formula	space group	system	measured	method	remark	result
Fe3Ni8	#12	-	-	PBEsol	-	lowest Γ-point phonon frequency excluding acoustic modes (imaginary reported as negative) 113.6 1/cm
Ca3ZnMnO6	#167	-	ordered moment 2.43 μB (for Mn, neutron powder diffraction)	r²SCAN+rVV10	not the ground state	largest atomic spin magnetic moment 2.609 Bohr magnetons
1T-titanium disulphide	#164	Cd dopant on a Ti site, on 1 of 9 sublattice sites	-	rVV10	-	DOS near E_F (about ±0.4 eV) 0.309 states/eV per atom
HfZr2Zn3	P4/mmm	(110) surface, 7.0 Å film	-	r²SCAN+SOC	-	work function φ 4.3 eV